Simulation summary

Ca48MnGe7O64 (space group Fm-3m)
functional: r2SCAN
volume: 13.8 Å³ per atom

MgNbFe4 (space group F-43m)
functional: r2SCAN
volume: 13.5 Å³ per atom

ScNbSb (space group I4/mmm)
functional: r²SCAN+rVV10
volume: 21.0 Å³ per atom

ThFe2SiC (space group Cmcm), no spin
functional: r²SCAN+rVV10
volume: 13.8 Å³ per atom

Cs2Zn3Te4 (space group Ibam)
functional: r2SCAN
volume: 35.1 Å³ per atom

Ba4GeAs4 (space group P-43n)
functional: r2SCAN
volume: 34.0 Å³ per atom
measured: volume 33.56 Å³/atom (diffraction)

Ca14HgCdO16 (space group P4/mmm)
functional: HSE06
volume: 13.8 Å³ per atom

Sr4RhPt (space group C2/c)
functional: r2SCAN
volume: 32.4 Å³ per atom

Li2Cu4S3 (space group C2/m)
functional: r2SCAN
volume: 15.3 Å³ per atom

Fe2Co (space group I4/mmm)
functional: r2SCAN
volume: 11.5 Å³ per atom

CeRhGa3 (space group Cmcm)
functional: r2SCAN
volume: 19.0 Å³ per atom

Li3Ni4Ge2 (space group P-3m1)
functional: r2SCAN
volume: 11.4 Å³ per atom

LiCdGe (space group P21/c)
functional: r2SCAN
volume: 20.7 Å³ per atom

Ni4PdPt3 (space group P4mm)
functional: r2SCAN
volume: 13.0 Å³ per atom

Nd5Rh8Sn15 (space group Pm)
functional: r2SCAN
volume: 21.7 Å³ per atom

AgPd3S4 (space group P42/m)
functional: r2SCAN
volume: 18.3 Å³ per atom

CaSnSe2 (space group P4/mmm)
functional: r²SCAN+rVV10
volume: 26.4 Å³ per atom

W2AlSi3 (space group P4mm)
functional: r2SCAN
volume: 13.8 Å³ per atom

CuBe2GaTe4 (space group I-42m)
functional: r2SCAN
volume: 24.9 Å³ per atom

CuTaTeO6 (space group C2/m), no spin
functional: HSE06
volume: 13.1 Å³ per atom

CaB6 (space group Pm-3m)
functional: PBEsol
volume: 10.0 Å³ per atom
measured: volume 10.21 Å³/atom (diffraction)

TaRuPd2 (space group I4/mmm)
functional: r2SCAN
volume: 15.0 Å³ per atom

CeZr11O24 (space group Cm)
functional: r2SCAN
volume: 11.5 Å³ per atom

Ta2O3(TeO3)2 (space group P21/c)
functional: HSE06
volume: 15.1 Å³ per atom
measured: volume 14.55 Å³/atom (diffraction)

LaTa3O9 (space group Cmcm)
functional: r²SCAN+rVV10
volume: 13.3 Å³ per atom
measured: LaTa3O9 (Pnma): volume 12.11 Å³/atom (diffraction)

SmTaB4 (space group P6/mmm)
functional: r²SCAN+rVV10
volume: 10.6 Å³ per atom

ordered In1.5Al0.5O3 (space group R-3)
functional: r2SCAN
volume: 11.8 Å³ per atom

ThIrP (space group I41md)
functional: r2SCAN
volume: 20.1 Å³ per atom

delta-Sb2Te
functional: r²SCAN+rVV10
volume: 31.8 Å³ per atom

Ca24Co5AlO36 (space group P-3)
functional: r²SCAN+U
volume: 12.1 Å³ per atom

YMnIr (space group P1)
functional: r2SCAN
volume: 18.1 Å³ per atom

Bi2SnTe4 (space group R-3m)
functional: r²SCAN+rVV10
volume: 34.1 Å³ per atom